Crystal & Space group & System & experimental value & Functional & Remark & Result \\
\hline
Pb4S2SeTe & Pm & +2.25% biaxial strain in the (100) plane, other dimensions held & - & DFT (PBE) & - & m$_{h}$* (harmonic average over directions) 0.407 m_0 \\
Sn$_{2}$InN & P6$_{3}$/mmc & - & - & MACE-MPA-0 (machine-learned potential) & without LO-TO splitting & top zone-centre optical mode 161 cm⁻¹ \\
sodium bismuth sulfide (NaBiS$_{2}$) & R$\bar{3}$m & under biaxial strain of -0.8% in the (0001) plane & - & DFT (PBEsol) & - & mean atomic volume 23.2 A^3/atom \\
Cu$_{2}$ZnO$_{4}$ & I4$_{1}$/amd & - & - & HSE06 hybrid DFT & - & calculated lowest direct band-gap energy E$_{dir}$ 2.353 eV \\
NaLaS2 & I41/amd & started as I41/amd & - & DFT (PBEsol) & - & mean atomic volume 24.8 A^3/atom \\
Mg2HfTiO6 & Fm-3m & - & - & PET-OMAD-S (machine-learned potential) & - & mean atomic volume 12.0 A^3/atom \\
NaPAsI & P4mm & - & - & PBEsol+SOC & - & m$_{h}$* (harmonic average over directions) 0.857 m_0 \\
AlB$_{3}$P$_{4}$ & P$\bar{4}$3m & - & - & DFT (PBE) & - & ν (Hill average) 0.188; Vickers hardness predicted by an empirical model 15.44 GPa; speed of sound (longitudinal, polycrystalline) 9.875 km/s; shear sound speed (polycrystalline) 6.121 km/s; Debye temperature from elastic constants 834.9 K \\
YSc$_{2}$InN$_{4}$ & I$\bar{4}$m2 & -3% [001] uniaxial strain, lateral dimensions fixed & - & DFT-LDA & - & strain energy 14.10 meV/atom; σ$_{uniaxial}$ (tensile > 0) -13.27 GPa \\
TiWAl & P$\bar{6}$m2 & at 2.5 gigapascals & - & DFT (PBE) & - & mean atomic volume 15.7 A^3/atom \\
PbHg$_{4}$SeTe$_{4}$ & R3m & - & - & r2SCAN meta-GGA & - & mean atomic volume 36.5 A^3/atom \\
α-germanium monotelluride & - & at 4.5 gigapascals & GeTe (rhombohedral, R3m) at ambient pressure: highest zone-centre phonon 122 cm⁻¹ (A1 mode, Raman) & r2SCAN meta-GGA & without LO-TO splitting & top zone-centre optical mode 140 cm⁻¹ \\
BaMnSb$_{2}$ & I4/mmm & - & volume 31.22 Å³/atom (diffraction) & PET-OMat-S (machine-learned potential) & - & mean atomic volume 30.5 A^3/atom \\
t-zirconium oxide & - & under biaxial strain of -1% in the (001) plane & unstrained ZrO2 (P42/nmc): volume 11.16 Å³/atom (diffraction) & DFT (PBEsol) & - & mean atomic volume 10.9 A^3/atom \\
Ge$_{2}$VSbTe$_{5}$ & P3m1 & under biaxial strain of -0.75% in the (0001) plane & - & rev-vdW-DF2 & - & net magnetization 0.23 μB/atom \\
Co$_{5}$Pt$_{2}$Cu & P3m1 & under biaxial strain of +0.5% in the (0001) plane & - & PET-OMat-S (machine-learned potential) & - & strain energy 0.786 meV/atom; avg. in-plane stress (+ = tension) 1.972 GPa \\
ScBi$_{2}$FeO$_{6}$ & R3 & +0.75% [0001] uniaxial strain & - & SCAN & not the ground state & net magnetization 0.50 μB/atom \\
Hf$_{3}$Se$_{2}$S$_{4}$ & P$\bar{1}$ & - & - & PBE+D3(BJ) & - & calculated band gap E$_{g}$ 0.62 eV \\
MoVS$_{3}$Se & P3m1 & +0.75% [1$\bar{1}$00] uniaxial strain & - & PBE+D3(BJ) & - & net magnetization 0.14 μB/atom \\
molybdic oxide (MoO$_{3}$) & - & freestanding sheet & - & LAK & - & calculated lowest direct band-gap energy E$_{dir}$ 3.513 eV \\
Lu4AlNbO10 & Cc & - & - & HSEsol & - & calculated band gap E$_{g}$ 4.98 eV \\
SrAl$_{2}$ZrO$_{6}$ & I$\bar{4}$2m & - & - & SevenNet-0 (machine-learned potential) & - & lowest zone-center optical phonon frequency (negative if imaginary) -210.1 cm⁻¹ \\
Cs2TeI6 & Fm-3m & - & - & PET-OMAD-S (machine-learned potential) & - & mean atomic volume 43.2 A^3/atom \\
Li$_{4}$TiCO$_{6}$ & C2 & -3% biaxial strain in (001), no Poisson relaxation & - & r2SCAN meta-GGA & - & m$_{h}$* (harmonic average over directions) 1.947 m_0; strain energy 11.95 meV/atom; avg. in-plane stress (+ = tension) -6.934 GPa \\
Mg3Ir & P63/mmc & - & - & DFT (PBE) & - & E$_{f}$ -0.32 eV per atom \\
In$_{5}$NP$_{2}$As$_{2}$ & R3m & - & - & DFT (PBEsol) & - & E$_{f}$ -0.03 eV per atom \\
pyrite-type titania & Pa$\bar{3}$ & - & TiO2 (tetragonal 4/mmm): density 4250 kg/m³, or 4.25 g/cm³ (single crystal) & DFT (PBEsol) & - & ρ 4.654 g/cm³; average nearest-neighbour interatomic distance 1.980 Å; lattice parameter a 4.849 Å; avg. NN distance at the Ti site (6 neighbors) 1.980 Å \\
alpha-silicon nitride & P31c & under biaxial strain of -0.5% in the (11$\bar{2}$0) plane & unstrained Si3N4 (P31c): volume 10.49 Å³/atom (diffraction) & GFN1-xTB (tight binding) & - & mean atomic volume 11.4 A^3/atom \\
Mg6CdZnO8 & P2/m & - & - & r2SCAN meta-GGA & - & mean atomic volume 9.8 A^3/atom \\
BaCaMg4As4 & P2/m & -1.6% biaxial strain in the (001) plane & - & HSE06@PBE & - & calculated lowest direct band-gap energy E$_{dir}$ 1.839 eV \\
InAlN2 & Cm & Cm order with 54% unlike pairs & - & PET-OMat-S (machine-learned potential) & - & mean atomic volume 13.2 A^3/atom \\
ordered CdS$_{0.5}$Se$_{0.5}$ & P3m1 & under biaxial strain of +1.6% in the (10$\bar{1}$0) plane & - & PET-OMat-S (machine-learned potential) & - & mean atomic volume 28.4 A^3/atom \\